Computed values

GaInS₃ (space group R3c, no. 161), point defect Pb_Ga, 1 of 8 replaced by PBEsol -> a 6.412 angstrom, c 17.26 angstrom, mean distance between the dopant and its 6 nearest neighbours 2.732 angstrom, ΔV/V (per-atom volumes) 3.245 %
aluminium monoxycarbide (space group P6̄m2, no. 187), point defect V_Al (q = 0) (next to 3 C and 2 O), 32-atom supercell, referenced to the pure elements by PBEsol -> defect formation energy 5.88 eV
Al₂In₃P₃As₂ (space group Cm, no. 8) by PET-OMat-S (machine-learned potential) (remark: without LO-TO splitting) -> highest optical phonon frequency at Γ 406 1/cm
TaP2 (space group C2/m) by LDA (remark: doubtful: it includes the strain energy of another functional's geometry) -> E_f -0.80 eV/atom
RuMo(112̄0) surface (space group P6̄m2, no. 187), slab thickness = 4.1 Å by r2SCAN -> WF 3.97 eV
Al₄B₄N₄As₃P (space group P6̄m2, no. 187) by PBE+D3(BJ) -> mass per unit volume 3.269 g/cm^3, average nearest-neighbor distance 1.850 angstrom, a 6.451 angstrom, c 6.525 angstrom, mean interatomic distance between arsenic and its 3 nearest neighbouring atoms 1.881 angstrom, mean interatomic distance between phosphorus and its 3 nearest neighbouring atoms 1.806 angstrom
SnHfSrBaO₆ (space group P2/m, no. 10) by LDA -> electron band mass 0.36 mₑ
zirconium orthogermanate(001) surface (space group I4₁/a, no. 88), slab thickness = 5.3 Å by HSE06@PBE -> E_vac − E_CBM 3.10 eV
iron orthotantalate (space group Cmcm, no. 63) by r2SCAN -> mean atomic volume 13.0 Å³/atom
GaIn₃Se₃S (space group Pm, no. 6) by PET-OMat-S+D3(BJ) (machine-learned potential) -> mean atomic volume 27.3 Å³/atom
GeCo (space group Pm3̄m, no. 221) by LDA -> computed energy band gap 0.00 eV; vs experimental value: GeCo (P213): band gap = 0 eV (metallic, no gap)
PtSSe (space group P2₁/m, no. 11), two-dimensional (2D) nanosheet, 2-layer stack by PBE+D3(BJ) -> computed energy band gap 0.49 eV
TaNbW2S8, sheet by rev-vdW-DF2 -> WF 5.97 eV
β-BiI (space group C2/m), S substituting for I (site 2 of 2), 1 in 12 by r²SCAN+D3(BJ) -> a 14.64 angstrom, b 4.346 angstrom, c 10.66 angstrom, mean distance between the dopant and its 2 nearest neighbours 2.601 angstrom, ΔV/V (per-atom volumes) -2.669 %
germanium (space group P3̄m1, no. 164), point defect Sn_Ge, 1 of 36 replaced by PBEsol -> a 4.033 angstrom, c 6.628 angstrom, mean distance between the dopant and its 4 nearest neighbours 2.599 angstrom, ΔV/V (per-atom volumes) 1.177 %
AlNbTe4 (space group P2/m), sheet, 1 layer by SCAN (remark: doubtful: it includes the strain energy of another functional's geometry) -> E_f -0.31 eV/atom
InGaO₃(0001) surface (space group R3̄, no. 148), slab thickness = 18.8 Å by r2SCAN -> ionisation energy 6.26 eV
1T-titanium disulphide, point defect Sb_S, biaxial ε_∥ = +1.5% on (0001), doping level 1/18 by PBE (remark: doubtful: it includes the strain energy of another functional's geometry) -> substitution energy 1.94 eV
lutetium nickel borocarbide(100) surface (space group I4/mmm, no. 139), slab thickness = 8.7 Å by r2SCAN -> mean density of states in a window of roughly ±0.2 eV centred on E_F 0.553 states/eV per atom
MoTaV₂C₄ (space group C2/m, no. 12) by r2SCAN -> mean density of states in a window of roughly ±0.2 eV centred on E_F 0.436 states/eV per atom
MoSSe (space group Pnma, no. 62), point defect V_S (q = 0), 24-atom supercell, referenced to the pure elements by rVV10 -> defect formation energy 3.26 eV
B2 CuPd(110) surface (space group Pm3̄m, no. 221), slab thickness = 12.8 Å by r2SCAN (remark: doubtful: it includes the strain energy of another functional's geometry) -> surface energy γ 1.62 J/m^2
Al4Sb3P (space group P-43m) by PBEsol -> mass per unit volume 3.898 g/cm^3, average nearest-neighbor distance 2.518 angstrom, a 5.989 angstrom, mean interatomic distance between phosphorus and its 4 nearest neighbouring atoms 2.439 angstrom, mean interatomic distance between antimony and its 4 nearest neighbouring atoms 2.649 angstrom
Ga₂In₂PSb₂As (space group P1, no. 1) by PET-MAD-S 1.6+D3(BJ) (machine-learned potential) -> E_f -0.28 eV/atom
L10 CoNi (space group P4/mmm), (110) surface, 3.4 Å film by PBEsol -> mean density of states in a window of roughly ±0.2 eV centred on E_F 1.356 states/eV per atom, spin polarization ratio near the Fermi energy -74.38 %, maximum local spin moment 1.917 μ_B
NiPtSi₂(010) surface (space group Pmc2₁, no. 26), slab thickness = 17.2 Å by PBE (remark: doubtful: it includes the strain energy of another functional's geometry) -> surface energy γ 2.08 J/m^2
AlIn₂PSb₂(010) surface (space group Imm2, no. 44), slab thickness = 6.6 Å by PBE (remark: doubtful: it includes the strain energy of another functional's geometry) -> surface energy γ 0.49 J/m^2
ScInCu₂O₄ (space group P2/m, no. 10), point defect Si_In, 1 of 4 replaced by PBE (remark: doubtful: it includes the strain energy of another functional's geometry) -> substitution energy -1.12 eV
iron arsenide sulfide(010) surface (space group P2₁/c, no. 14), slab thickness = 11.2 Å by PBE (remark: doubtful: the gap is so narrow that the bands may be crossed or inverted) -> computed energy band gap 0.11 eV; vs experimental value: bulk FeAsS (P21/c): band gap = 0.78 eV
indium monophosphide (space group I4̄m2, no. 119), point defect C_P, biaxial ε_∥ = -1.5% on (001), doping level 1/16 by PBE+D4 (remark: doubtful: it includes the strain energy of another functional's geometry) -> substitution energy 3.13 eV
chalcopyrite copper aluminium disulphide(110) surface (space group I4̄2d, no. 122), slab thickness = 5.7 Å by PBE+D3 -> E_vac − E_CBM 4.56 eV
GaScN₂(112̄0) surface (space group P3m1, no. 156), slab thickness = 6.7 Å by PBEsol -> surface energy γ 1.46 J/m^2